orthorhombic BaLa3Ni2O8 [Amm2, #38]
functional: PBE+U
largest atomic spin magnetic moment: 1.660 Bohr magnetons

Sc3Al2InN6 [C2/m], -1.5% biaxial strain in the (001) plane
functional: SevenNet-0 (machine-learned potential)
average volume per atom: 11 A^3/atom

hcp cadmium, ε_[11-20] = +1.5%, uniaxial
functional: GGA-PBE
computed Eg: 0.0 eV
experiment: unstrained Cd (P63/mmc): band gap = 0 eV (a metal, no gap)

orthorhombic InGaAlSb3 [Imm2, #44], ε_[001] = +1%, uniaxial
functional: HSE06@PBE
computed Eg: 0.9 eV

trigonal CdZnTe2 [P3m1, #156], (0001) plane strained biaxially by +1%, remaining dimensions unchanged
functional: GGA-PBE
electron band mass: 0.06 m0

tetragonal LiCuH2 [I-42d, #122]
functional: GGA-PBE
remark: doubtful
hole effective mass mh* harmonically averaged over directions: 0.869 m0

trigonal Li13Sn5 [P-3m1, #164]
functional: GGA-PBEsol
average volume per atom: 18 A^3/atom
experiment: volume = 18.20 Å³/atom (diffraction)

antifluorite dicalcium germanide
functional: GGA-PBE
average volume per atom: 31 A^3/atom
experiment: Ca2Ge (P63mc): volume = 31.39 Å³/atom (diffraction)

orthorhombic SnSiO4 [Cmmm, #65], (001) plane strained biaxially by -3%, remaining dimensions unchanged
functional: r²SCAN
lowest zone-centre optic mode frequency (negative when imaginary): 97.46 1/cm
mean clamped-ion dielectric constant: 3.611

Hf3ZrO8 [Pmm2], +1.5% biaxial strain in the (100) plane
functional: WC
remark: doubtful
hole effective mass mh* harmonically averaged over directions: 1.171 m0

trigonal YLuAl2O6 [P-3m1, #164], at p = 5 GPa
functional: HSE06@PBE
computed Eg: 5.8 eV

ZnSiO3 [Ibam], started as Ibam
functional: SevenNet-0 (machine-learned potential)
E_form: -2.3 eV atom⁻¹
experiment: ZnSiO3 (phase not stated): formation enthalpy = -1260 kJ/mol (298 K)